LaYNi8B2 [P6/mmm] by GGA-PBE => a 5.015 Å, lattice constant c 7.001 Å
SrCdO2 [P4/mmm] by GGA-PBEsol (remark: doubtful) => near-Fermi-level density of states (DOS, window half-width ≈ 0.2 eV) 0.013 states/eV per atom
CdMgBr₂I₂ [Pmm2], +3.6% shear, axes [010] and [001] by PET-OMat-S+D3(BJ) (machine-learned potential) => elastic strain energy 1.036 meV atom⁻¹, shear component of the stress tensor 0.252 GPa
Cd₆S₅Se [P3m1] by GGA-PBEsol => volume 25.4 Å^3/atom
C15 ScAl₂ by GGA-PBE => near-Fermi-level density of states (DOS, window half-width ≈ 0.2 eV) 0.612 states/eV per atom
Cd6B2C3O3 [Pmm2] by LDA => volume 14.0 Å^3/atom
intermetallic Mn₃Fe₃Sn₂ [P6̄m2], (0001) biaxial strain, ε = -3% by AM05 => net spin moment 1.50 Bohr magnetons per atom
YScO3 [R-3c], on the lattice of BiScO3 by WC => calculated direct band gap 3.535 eV
rutile hafnium oxide [P4₂/mnm], (001) biaxial strain, ε = +3% by PET-OMat-S (machine-learned potential) => volume 13.3 Å^3/atom; vs observed: unstrained HfO2 (P21/c): volume = 11.53 Å³/atom (diffraction)
wurtzite aluminum arsenide [P6₃mc], ε_[112̄0] = -2.4%, uniaxial by HSE06@PBE => calculated direct band gap 2.483 eV; vs observed: unstrained AlAs (zincblende, F-43m): smallest direct gap = 3.02 eV (300 K, earlier measurement quoted from literature)
NbW2MoSi8 [Cmmm], +1.5% biaxial strain in the (100) plane by r²SCAN (remark: doubtful: the average over energy may be far from the value at the Fermi level itself, and can even change the other way) => near-Fermi-level density of states (DOS, window half-width ≈ 0.4 eV) 0.228 states/eV per atom
niobium platinum telluride (NbPtTe₄) [P2/m] by PBE+D3(BJ) => a 5.761 Å, b lattice parameter 3.819 Å, lattice constant c 7.009 Å, density ρ 8.600 g cm⁻³, mean nearest-neighbor separation 2.733 Å, lattice parameter β (conventional cell) 91.39 deg